When CrPO4F (#15) is calculated with AK13, the calculated widest gap near the Fermi level is 1.281 eV and the calculated gap between filled and empty levels is 0.000 eV.
We ran mBJ on β-KSiH3 (Pnma) and found that its calculated widest gap near the Fermi level is 3.331 eV and its calculated gap between filled and empty levels is 3.331 eV.
When a neutral Se vacancy (next to 1 Sn and 2 Ti) in a sheet of TiSn2Pt2Se10 (30-atom cell) is calculated with HSE12+SOC, the calculated widest gap near the Fermi level is 0.657 eV and the calculated gap between filled and empty levels is 0.538 eV.
When undoped GaSe (P63/mmc) is measured, the band gap is 2.0 eV. When iron incorporated on the selenium sublattice (Fe(Se)) in β-GaSe (#194) (1 of 16 replaced) is calculated with rVV10 (remark: doubtful), the calculated widest gap near the Fermi level is 0.223 eV.
We ran HSE on neutral interstitial oxygen (O(i)) in BaOsTeO6 (#149) (27 atoms per supercell) and found that its calculated widest gap near the Fermi level is 1.550 eV, its calculated gap between filled and empty levels is 1.550 eV, its net spin moment of the cell is 2 μB and its largest spin moment on one atom is 0.620 μB.
We ran mBJ on In substituting for Cd (site 3 of 3) in MgCd3Te4 (Pm) (1 in 12) (remark: doubtful: the moment doesn't fit the electron count, so bands are partly filled on this k-mesh) and found that its calculated widest gap near the Fermi level is 1.499 eV and its calculated gap between filled and empty levels is 0.000 eV.
When InSe (P-6m2) is measured, the band gap is 1.31 eV (4 K, near-band-edge photoluminescence peak). When epsilon-InSe is calculated with PBE0, the calculated widest gap near the Fermi level is 1.798 eV and the calculated gap between filled and empty levels is 1.798 eV.
When selenium incorporated on the sulfur sublattice (Se(S)) in LiCNS (#62) (1 of 16 replaced) is calculated with HSE, the calculated widest gap near the Fermi level is 4.691 eV and the calculated gap between filled and empty levels is 4.691 eV.
When CsC2N2I3 (#59) is calculated with HSE, the calculated widest gap near the Fermi level is 4.339 eV and the calculated gap between filled and empty levels is 4.339 eV.
We ran HSE on a neutral Nb vacancy in Li3Ba2NbN4 (C2/c) (60-atom cell) (remark: doubtful: a label or description may not fit the structure that was computed) and found that its calculated widest gap near the Fermi level is 1.303 eV, its calculated gap between filled and empty levels is 0.952 eV, its net spin moment of the cell is 5 μB and its largest spin moment on one atom is 0.936 μB.
In the lab, Si0.4Ge0.6 (alloy, amorphous) shows an optical gap of 1.41 eV (film, hydrogenated alloy). We ran HSE on Ge3Si2 (Imm2) and found that its calculated widest gap near the Fermi level is 0.906 eV and its calculated gap between filled and empty levels is 0.906 eV.
We ran r²SCAN on S substituting for O (site 3 of 3) in CsNbP2O8 (C2/m) (1 in 24) (remark: doubtful: the cell isn't fully relaxed) and found that its calculated widest gap near the Fermi level is 2.509 eV and its calculated gap between filled and empty levels is 2.509 eV.